Within r2SCAN, ScAlCO [R-3m] is found to have a conduction-band effective mass of 0.52 m_e.
Within r2SCAN+rVV10, La<sub>2</sub>Te [Cmcm, orthorhombic] is found to have a resistivity–mean free path product along the worst axis of 46.8 ×10⁻¹⁶ Ω m².
Within r2SCAN+rVV10, grumiplucite (Bi<sub>2</sub>HgS<sub>4</sub>) is found to have a V/N of 25 A^3/atom. Measurements on it find a volume of 25.32 Å³/atom (diffraction).
Within r2SCAN+rVV10, C12H19CuN5O2S [P-1] is found to have a number of 2p electrons per nitrogen atom in filled states of 3.3, a nitrogen 2p band centre (filled states only, valence band top at zero) of -5.16 eV, a number of 1s electrons per hydrogen atom in filled states of 0.6, a hydrogen 1s band centre (filled states only, valence band top at zero) of -5.94 eV, a number of 3p electrons per sulfur atom in filled states of 4.4 and a sulfur 3p band centre (filled states only, valence band top at zero) of -2.84 eV.
Within r2SCAN, ScZr<sub>2</sub>Sb [Cmcm, orthorhombic] is found to have an ε″ (interband, 0.5 eV) of 51, an ε″ (interband, 0.75 eV) of 42, an ε″ (interband, 1 eV) of 30, an ε″ (interband, 1.25 eV) of 24, an ε″ (interband, 1.5 eV) of 21 and an ε″ (interband, 2 eV) of 14.
Ag<sub>3</sub>AsSe<sub>4</sub> [Pmn2<sub>1</sub>, orthorhombic] was studied in r2SCAN+rVV10, where its average Ag Bader charge equals 0.33 e, its average As Bader charge equals 0.64 e and its average Se Bader charge equals -0.41 e.
Within r2SCAN, Ca3La2Ag4 [P-3m1] is found to have a V/N of 28 A^3/atom.
rhombohedral ScZn2CsBr8 [No. 148] was studied in r2SCAN + spin-orbit coupling, where its SOC-induced valence-band spin splitting equals 0.00 meV, its valence-band spin-splitting constant equals 0.00 eV Å, its conduction-band spin splitting equals 0.00 meV and its conduction-band spin-splitting coefficient α equals 0.00 eV Å.
Within r2SCAN, CaLa<sub>2</sub>Mg<sub>2</sub> [Cmcm, orthorhombic] is found to have a calcium 3d density of states at the Fermi energy per eV per calcium atom of 0.67, a lanthanum 5d density of states at the Fermi energy per eV per lanthanum atom of 1.38 and a lanthanum 4f density of states at the Fermi energy per eV per lanthanum atom of 0.13.
Within r2SCAN, Ba<sub>5</sub>Zn<sub>4</sub>Al [P4/mmm, tetragonal] is found to have an Al-site V<sub>zz</sub> of -1.02 ×10²¹ V/m², an Al quadrupolar asymmetry parameter η<sub>Q</sub> of 0.00, an unsigned quadrupole coupling constant (QCC) of Al of 3.63 MHz and a max. NQR freq. (Al) of 1.09 MHz.
Within r2SCAN, AgIn<sub>2</sub>Al [R3m, rhombohedral] is found to have a silver 4d density of states at the Fermi energy per eV per silver atom of 0.050, an indium 5s density of states at the Fermi energy per eV per indium atom of 0.11, an indium 5p density of states at the Fermi energy per eV per indium atom of 0.26 and an aluminum 3p density of states at the Fermi energy per eV per aluminum atom of 0.25.
Within r2SCAN+rVV10, Ag<sub>5</sub>Br<sub>4</sub>Cl<sub>2</sub> [C2/m, monoclinic] is found to have an ε″ (interband, 3 eV) of 0.39 and an ε″ (interband, 5 eV) of 2.9.